Calculated properties

## Zn2AlGa3Se8 [R-3m]
r²SCAN results
cell volume per atom: 21.6 Å^3/atom

## VFe4Ga3 [I4/mmm], Cd substituting for Ga (site 2 of 2), 1 in 15
GGA-PBEsol results
unit-cell edge length a: 4.029 angstrom
c-axis lattice parameter: 11.40 angstrom
mean distance between the dopant and its 8 nearest neighbours: 2.546 angstrom
ΔV<sub>atom</sub>/V<sub>atom</sub>: 1.340 %

## chalcopyrite silver thiogallate [I-42d], selenium-for-silver substitution (Se<sub>Ag</sub>), 1/8 substitution
GGA-PBEsol results
energy of substitution: 1.96 eV

## Hf4CoBi2 [I4/mcm], (100) surface, 10.9 Å film
r²SCAN results
average nearest-neighbor distance ⟨d<sub>NN</sub>⟩: 2.736 angstrom
separation of the film's two opposite outermost atomic planes: 9.529 angstrom
minimum distance between any two atoms: 2.553 angstrom

## AgRb<sub>2</sub>PS<sub>4</sub> [P-1], (001) face, 10.1 Å thick film
HSE results
specific surface energy: 0.14 J m-2

## Sr<sub>4</sub>SbBr<sub>5</sub> [C2/m], (010) face, 9.2 Å thick film
HSE results
ionization potential (IP): 4.14 eV

## Ag<sub>5</sub>SrSe<sub>4</sub> [Immm]
GGA-PBEsol results
formation energy from the elements: -0.39 eV atom⁻¹

## MgPdCuO4 [Imma]
PBEsol+DMFT results
largest long-lived d-shell local moment in the paramagnetic state: 0.906 μB
maximum instantaneous local moment of a d shell: 0.964 μB

## ordered Cd<sub>0.6</sub>Hg<sub>0.4</sub>Se<sub>0.2</sub>Te<sub>0.8</sub> [Imm2]
HSE results
calculated minimum vertical band gap: 0.739 eV

## ZrYSb [I4/mmm], bismuth-for-antimony substitution (Bi<sub>Sb</sub>), 1/10 substitution
BEEF-vdW results
remark: doubtful: it includes the strain energy of another functional's geometry
energy of substitution: 0.83 eV

## Sn<sub>4</sub>Pt<sub>3</sub>La<sub>2</sub>Mg [C222], bismuth-for-tin substitution (Bi<sub>Sn</sub>) (site 3 of 3), 1/12 substitution
BEEF-vdW results
remark: doubtful: it includes the strain energy of another functional's geometry
energy of substitution: 0.32 eV

## Ca3RhCu [Pmmn], (001) surface, 19.4 Å film
GAM results
specific surface energy: 0.66 J m-2

## ordered Hf<sub>0.5</sub>Zr<sub>0.5</sub>IrW [Imm2]
optB88-vdW results
electronic density of states near the Fermi level (within about 0.4 eV): 0.892 states/eV per atom

## Zn<sub>4</sub>Pd<sub>2</sub>Ba<sub>3</sub> [C2/m], (001) face, 8.8 Å thick film
r²SCAN+SOC results
work function Φ: 2.67 eV

## BaMoF6 [R-3m], (11-20) surface, 3.7 Å film
r²SCAN+D3(BJ)-ATM results
ionization potential (IP): 5.45 eV

## ordered In<sub>0.75</sub>Al<sub>0.25</sub>P<sub>0.5</sub>Sb<sub>0.5</sub> [Fmm2]
r²SCAN results
unit-cell edge length a: 8.614 angstrom
unit-cell parameter b: 8.687 angstrom
c-axis lattice parameter: 12.26 angstrom

## AlNiPdTi [F-43m], neutral titanium vacancy (V<sub>Ti</sub>), 32 atoms per supercell
DFT-LDA results
electronic density of states near the Fermi level (within about 0.4 eV): 0.703 states/eV per atom

## Au<sub>4</sub>Y [C2/m], (001) face, 9.4 Å thick film
PET-OMAD-S (machine-learned potential) results
specific surface energy: 1.22 J m-2

## AuLaSTe [R-3m], two-dimensional structure, 2 layers thick
LDA (VWN) results
electronic density of states near the Fermi level (within about 0.2 eV): 0.035 states/eV per atom

## HfBiCuS<sub>4</sub> [Imma], zirconium-for-hafnium substitution (Zr<sub>Hf</sub>), 1/4 substitution
r²SCAN+D3(BJ)-ATM results
energy of substitution: -0.06 eV

## BiZrHfSb [P-3m1], (11-20) face, 8.2 Å thick film
HSE results
remark: doubtful: it includes the strain energy of another functional's geometry
specific surface energy: 1.06 J m-2

## GaAuTi<sub>4</sub>C<sub>2</sub> [P-6m2]
AM05 results
remark: doubtful: it includes the strain energy of another functional's geometry
formation energy from the elements: -0.77 eV atom⁻¹

## InSb<sub>2</sub>Se [R3m]
r²SCAN+D3(BJ) results
formation energy from the elements: -0.25 eV atom⁻¹

## SnMnSe<sub>4</sub> [C2/m], two-dimensional structure, 2 layers thick
optB86b-vdW results
work function Φ: 5.81 eV

## Al<sub>9</sub>PdAg<sub>5</sub> [R3]
optB88-vdW results
remark: doubtful: it includes the strain energy of another functional's geometry
E<sub>mix</sub> (ref. Ag<sub>2</sub>Al<sub>3</sub> and Pd<sub>2</sub>Al<sub>3</sub>, both P-3m1): -6.639 meV atom⁻¹

## LaAuAl [Imm2], (100) surface, 6.9 Å film
HSE results
work function Φ: 3.45 eV

## Al<sub>2</sub>InNAs<sub>2</sub> [Cm]
HSE results
electronic density of states near the Fermi level (within about 0.2 eV): 0.022 states/eV per atom

## Cs2Ag2TiS4 [P42/mcm]
r²SCAN results
calculated width of the largest electronic gap close to E<sub>F</sub>: 1.812 eV
calculated HOMO-LUMO gap: 1.812 eV
measured: band gap 2.44 eV (optical absorption)

## SnGe<sub>4</sub>Si [Pm], antimony-for-tin substitution (Sb<sub>Sn</sub>) (next to 3 Ge and 1 Si), 1/4 substitution
r²SCAN results
remark: doubtful
energy of substitution: 0.61 eV

## Cd7HgSe7Te [Cm], neutral Cd vacancy (site 2 of 7), 32-atom cell, from the pure elements
PET-OMat-S (machine-learned potential) results
energy of formation: 3.01 eV

## GaInS<sub>2</sub>Se [Cm]
HSE results
formation energy from the elements: -0.69 eV atom⁻¹

## CoTiGe [P6<sub>3</sub>mc], (10-10) face, 13.7 Å thick film
DFT-LDA results
calculated VBM–CBM gap: 0.00 eV